Simulation summary

* TiSSe [Pc, No. 7]: DFT-HSE06 (remark: doubtful: it includes the strain energy of another functional's geometry) energy relative to the I212121 ordering 0.380 meV/atom
* Sc3Tl [Pm-3m, No. 221]: optPBE-vdW (remark: without LO-TO splitting) top zone-centre optical mode 217 cm-1
* MnFe6Co [Pmm2]: DFT-r2SCAN N(E) within ~0.2 eV of EF 0.672 states/eV per atom, spin polarisation near the Fermi level -60.55 %, maximum spin magnetic moment on a single atom 3.371 μB
* PbSnO3 [R-3, No. 148], +3% axial strain in the [1-100] direction: SevenNet-l3i5 (machine-learned potential) V/N 17.1 Å3/atom; vs experimental value: unstrained PbSnO3 (Fd-3m): volume = 15.39 Å³/atom (diffraction)
* Rb2RuF6 [P-3m1, No. 164], using the Cs2RuF6 cell parameters: DFT-r2SCAN N(E) within ~0.2 eV of EF 0.614 states/eV per atom, spin polarisation near the Fermi level -100 %, maximum spin magnetic moment on a single atom 1.335 μB
* La4PdO7 [C2/m, No. 12], -4.5% axial strain in the [100] direction: DFT-HSE06 theoretical band gap 2.13 eV
* InSc4N5 [I4/m, No. 87]: PET-MAD-S 1.6 (machine-learned potential) single-crystal elastic constant C44 156.0 GPa, Voigt-Reuss-Hill Poisson ratio ν_VRH 0.199, longitudinal acoustic velocity (polycrystalline average) 8.467 km/s, vt (polycrystal) 5.188 km/s, Debye temperature from elastic constants 753.8 K
* Hf3Nb3Ru4Ir2 [P4/mmm, No. 123]: r2SCAN-L (remark: doubtful: it includes the strain energy of another functional's geometry) enthalpy of formation -0.52 eV/atom
* Ti3Ni2Al [P4/mmm, No. 123]: DFT-HSE06 theoretical band gap 0.00 eV
* SnS2, atomically thin sheet, -1.2% in-plane biaxial strain: GLLB-SC CBM effective mass 0.39 m_e
* Al4Ir3RhCo2 [Amm2, No. 38]: rMS-RPBEl N(E) within ~0.2 eV of EF 0.665 states/eV per atom
* Na3InCl6 [R-3, No. 148]: PET-OMAD-S+D3(BJ) (machine-learned potential) V/N 24.0 Å3/atom
* LaMnTiSi2 [I-4m2, No. 119]: MACE-MPA-0 (machine-learned potential) (remark: without LO-TO splitting) top zone-centre optical mode 306 cm-1
* Cd3STe2 [Imm2], -3% biaxial strain in the (001) plane, other dimensions held: DD-RSH-CAM theoretical Eg (direct) 1.627 eV
* Cu3P2O8 [P-1, No. 2]: DFT-PBEsol (remark: not the ground state) V/N 11.0 Å3/atom; vs experimental value: volume = 10.82 Å³/atom (diffraction)
* Y3Fe5O12 [Ia-3d]: rev-vdW-DF2+U maximum spin magnetic moment on a single atom 4.334 μB; vs experimental value: ordered moment = 3.75 μB (garnet, for Fe, octahedral (a) site, polarized neutron diffraction)
* NbRuCoPt [Pmmm, No. 47]: PET-OMat-S (machine-learned potential) K0 230 GPa
* Be4CdSe5 [P3m1, No. 156]: GLLB-SC harmonic mean of the directional hole effective masses 0.604 m_e
* Cu2CdGeSe2Te2 [P1, No. 1], P1-ordered, unlike-pair fraction 50%: DFT-r2SCAN enthalpy of formation -0.25 eV/atom
* Au2Ga2C3 [R3m, No. 160]: DFT-r2SCAN mass per unit volume 9.487 g/cm3, mean NN distance 2.024 Å, unit-cell edge length a 3.438 Å, lattice constant c 29.21 Å, mean first-shell distance ⟨R⟩ for the Ga site 2.129 Å
* Mn3Fe6Ni4Pd2 [P-1, No. 2]: DFT-PBEsol (remark: doubtful) N(E) within ~0.4 eV of EF 1.318 states/eV per atom, spin polarisation near the Fermi level -14.61 %, maximum spin magnetic moment on a single atom 1.647 μB
* BaTiO3 [P3m1, No. 156]: DFT-PBEsol (remark: without LO-TO splitting) top zone-centre optical mode 751 cm-1; vs experimental value: BaTiO3 (P4mm): highest zone-centre phonon = 515 cm⁻¹ (single crystal, Raman)
* Pd4Ag5 [C2/m, No. 12], biaxial ε∥ = +0.75%, (001) plane: DFT-PBEsol N(E) within ~0.2 eV of EF 0.369 states/eV per atom, strain energy per atom 0.994 meV/atom, average of the two in-plane principal stresses (tension taken as positive) 1.331 GPa
* Ca2MgAg4Al3 [P-4m2]: DFT-HSE06 K0 57 GPa